At the GLLB-SC level, wurtzite SnC shows an electron effective mass m* of 0.08 m_e.
At the GGA-PBE level, WMo7 (space group P2/m) shows an average volume per atom of 16 Å^3/atom.
At the GGA-PBEsol level, FeCo3Pt2 (space group P3m1) shows an average volume per atom of 12 Å^3/atom.
At the PET-OMat-S (machine-learned potential) level, MgIr2Ge (space group Fm-3m) shows a lowest zone-center optical phonon frequency (negative if imaginary) of 138.7 cm-1.
According to r²SCAN, LaZnFeO4 (space group R3m) (on the lattice of LuZnFeO4) has a N(E) within ~0.2 eV of EF of 0.260 states/eV per atom, a DOS spin polarization near EF of 39.29 % and a maximum local spin moment of 3.913 μB.
At the GGA-PBEsol level, Ge2C (space group P3m1) shows an average volume per atom of 15 Å^3/atom.
At the LDA level, Sn2GeSi (space group Pmm2) (-1% biaxial strain in the (001) plane) (remark: without LO-TO splitting) shows a highest optical phonon frequency at Γ of 349 cm-1.
At the GGA-PBEsol level, SnSb2Te4 (space group I-4m2) (-3% uniaxial strain along [001]) shows an average volume per atom of 32 Å^3/atom. When unstrained SnSb2Te4 (R-3m) is measured, the volume is 31.94 Å³/atom (diffraction).
At the PBE+U level, ZnNiF5 (space group P21/c) shows a maximum local spin moment of 2.300 μB.
At the WC level, BiScO3 (space group R3c) shows a formation energy of -2.6 eV/atom.
According to GGA-PBEsol, Pd3Cu (space group Cmmm) (on the lattice of Ni3Cu) has an average nearest-neighbor distance ⟨dNN⟩ of 2.456 Å and a mean bond length between the Pd site and its 12 nearest neighbours of 2.464 Å.
According to PET-MAD-S 1.6 (machine-learned potential), Re2Cr (space group P-3m1) (-1.2% biaxial strain in the (10-10) plane) has a strain energy of 6.298 meV atom⁻¹ and an average in-plane stress (tensile positive) of -6.224 GPa.